DFT results

Mg5Zn (space group Amm2), +3% biaxial strain in the (100) plane
functional: HISS
DOS within ~0.2 eV of E_F: 0.311 states/eV per atom
total energy per atom referenced to zero strain: 10.01 meV/atom
direction-averaged in-plane stress σ_ip (positive for tension): 2.380 GPa

NiPt2Pd3Fe2 (space group Amm2), uniaxial strain ∥ [010]: -3%
functional: DFT-PBEsol
DOS within ~0.2 eV of E_F: 1.019 states/eV per atom
spin polarization P close to the Fermi level: -36.14 %
largest on-site spin moment: 2.895 μB
uniaxial tensile stress (negative in compression): -9.462 GPa

gallium monosulfide (GaS) (space group P6_3/mmc), starting prototype: NiAs
functional: MVS
remark: doubtful
DOS within ~0.2 eV of E_F: 0.289 states/eV per atom

manganese aluminium boride MAB phase, uniaxial strain ∥ [001]: -1%
functional: hybrid DFT (HSE06)
DOS within ~0.2 eV of E_F: 0.101 states/eV per atom
spin polarization P close to the Fermi level: 99.22 %
largest on-site spin moment: 0.621 μB
total energy per atom referenced to zero strain: 1.548 meV/atom
uniaxial tensile stress (negative in compression): -5.737 GPa
expt.: unstrained Mn2AlB2 (Cmmm): ordered moment 0.71 μB (for Mn, 1.6 K, neutron powder diffraction)

NbPbO3 (space group Pm-3m)
functional: MN15-L
DOS within ~0.2 eV of E_F: 0.362 states/eV per atom

strontium superoxide (SrO4) (space group C2/c), strained +1.2% in shear between [100] and [010]
functional: DFT-PBEsol
DOS within ~0.2 eV of E_F: 1.060 states/eV per atom
total energy per atom referenced to zero strain: 0.097 meV/atom
stress in shear: 0.225 GPa

Pd2Ti (space group I4/mmm), uniaxial strain ∥ [100]: +3%
functional: hybrid DFT (HSE06)
DOS within ~0.2 eV of E_F: 0.375 states/eV per atom
mean Fermi velocity ⟨v_F⟩: 5.071 10⁵ m/s

Al2FeV4O (space group P-3m1)
functional: hybrid DFT (HSE06)
DOS within ~0.2 eV of E_F: 0.272 states/eV per atom

epsilon-SnAg3, +2% (100) biaxial strain
functional: vdW-DF-C09
remark: doubtful
DOS within ~0.2 eV of E_F: 0.288 states/eV per atom

Sc3CP (space group Cmcm)
functional: DFT-PBEsol
DOS within ~0.2 eV of E_F: 0.836 states/eV per atom
G_VRH: 71.34 GPa
Hill-averaged Young's modulus: 177.6 GPa
ν (Hill average): 0.245
aggregate compressional wave velocity V_P: 7.587 km s⁻¹
transverse sound velocity v_t of the polycrystalline aggregate: 4.411 km s⁻¹

GaPd5Zr (space group P4/mmm), uniaxial strain ∥ [001]: +1%
functional: HISS
DOS within ~0.2 eV of E_F: 0.138 states/eV per atom
total energy per atom referenced to zero strain: 0.869 meV/atom
uniaxial tensile stress (negative in compression): 1.565 GPa

Mn3Ge (space group Pm-3m), ↑↑↓ spin order
functional: DFT (LDA)
DOS within ~0.2 eV of E_F: 1.107 states/eV per atom
mean Fermi velocity ⟨v_F⟩: 2.120 10⁵ m/s
spin polarization P close to the Fermi level: -5.41 %
largest on-site spin moment: 2.470 μB
expt.: Mn3Ge (hexagonal, P63/mmc): ordered moment 2 μB (for Mn, neutron diffraction)

BiGaSe (space group R-3m)
functional: DFT (LDA)
DOS within ~0.2 eV of E_F: 0.405 states/eV per atom

Ti2VS2Se4 (space group P3m1), cell parameters taken from TaTi2S2Se4
functional: v2-sregTM
DOS within ~0.2 eV of E_F: 0.206 states/eV per atom
spin polarization P close to the Fermi level: 23.47 %
largest on-site spin moment: 1.069 μB

Sr2FeCrSe6 (space group Fm-3m)
functional: LAK
DOS within ~0.2 eV of E_F: 0.529 states/eV per atom
spin polarization P close to the Fermi level: 34.79 %
largest on-site spin moment: 3.447 μB

PdW4 (space group Fmmm)
functional: DFT-PBEsol
DOS within ~0.2 eV of E_F: 0.559 states/eV per atom

WNiCoCu (space group F-43m)
functional: DFT (r2SCAN)
remark: doubtful
DOS within ~0.2 eV of E_F: 0.343 states/eV per atom
largest on-site spin moment: 1.465 μB

NiCo2Fe2 (space group R3m), -1.2% (0001) biaxial strain
functional: DFT-PBEsol
remark: doubtful
DOS within ~0.2 eV of E_F: 1.187 states/eV per atom
spin polarization P close to the Fermi level: -23.23 %
direction-averaged in-plane stress σ_ip (positive for tension): -4.215 GPa

Li2PtY3 (space group P-3m1)
functional: vdW-DF
DOS within ~0.2 eV of E_F: 0.648 states/eV per atom

AlB4Sb3As2 (space group R3m), uniaxial strain ∥ [11-20]: +1.5%
functional: DFT-PBEsol
remark: doubtful: the cells may differ in a second way, such as a distortion that only some of them made, so their differences needn't come from the stated change
DOS within ~0.2 eV of E_F: 0.248 states/eV per atom
total energy per atom referenced to zero strain: 1.178 meV/atom
uniaxial tensile stress (negative in compression): 2.178 GPa

Pb3Ag7 (space group C2/m), at a pressure of 10 GPa
functional: hybrid DFT (HSE06)
DOS within ~0.2 eV of E_F: 0.253 states/eV per atom

Rh8Ge (space group I4/mmm)
functional: HSE12
DOS within ~0.2 eV of E_F: 0.802 states/eV per atom

Zn3Au5 (space group P4/mmm), at a pressure of 5 GPa
functional: hybrid DFT (HSE06)
DOS within ~0.2 eV of E_F: 0.185 states/eV per atom

BaRh2Sn (space group R-3m)
functional: r2SCAN+D3(BJ)+SOC
DOS within ~0.2 eV of E_F: 0.679 states/eV per atom
mean Fermi velocity ⟨v_F⟩: 4.371 10⁵ m/s

TaHf5SiC3 (space group P3m1)
functional: r2SCAN+SOC
DOS within ~0.2 eV of E_F: 0.427 states/eV per atom

InZnCe (space group P6_3/mmc), +2.25% (11-20) biaxial strain
functional: LDA (VWN)
DOS within ~0.2 eV of E_F: 2.868 states/eV per atom
spin polarization P close to the Fermi level: 62.38 %
largest on-site spin moment: 0.625 μB

TaNiSi3 (space group Cmmm)
functional: DFT (r2SCAN)
DOS within ~0.2 eV of E_F: 0.446 states/eV per atom

Cr2PdB2 (space group Immm)
functional: DFT (r2SCAN)
remark: not the ground state; doubtful
DOS within ~0.2 eV of E_F: 0.602 states/eV per atom

MoNi7 (space group P-6m2), +1% biaxial strain in the (0001) plane, other dimensions held
functional: DFT-PBEsol
DOS within ~0.2 eV of E_F: 1.192 states/eV per atom
total energy per atom referenced to zero strain: 3.536 meV/atom
direction-averaged in-plane stress σ_ip (positive for tension): 5.348 GPa

AlIn2P2As (space group I4/mmm)
functional: DFT (LDA)
DOS within ~0.2 eV of E_F: 0.490 states/eV per atom

MnSn2 (space group I4/mmm)
functional: PBEsol+SOC
remark: not the ground state
DOS within ~0.2 eV of E_F: 0.817 states/eV per atom
largest on-site spin moment: 3.281 μB
maximum absolute local orbital moment: 0.049 μB
expt.: MnSn2 (I4/mcm): ordered moment 2.33 μB (for Mn)

Sc5RhNi4 (space group P4/mmm)
functional: vdW-DF-C09
DOS within ~0.2 eV of E_F: 0.611 states/eV per atom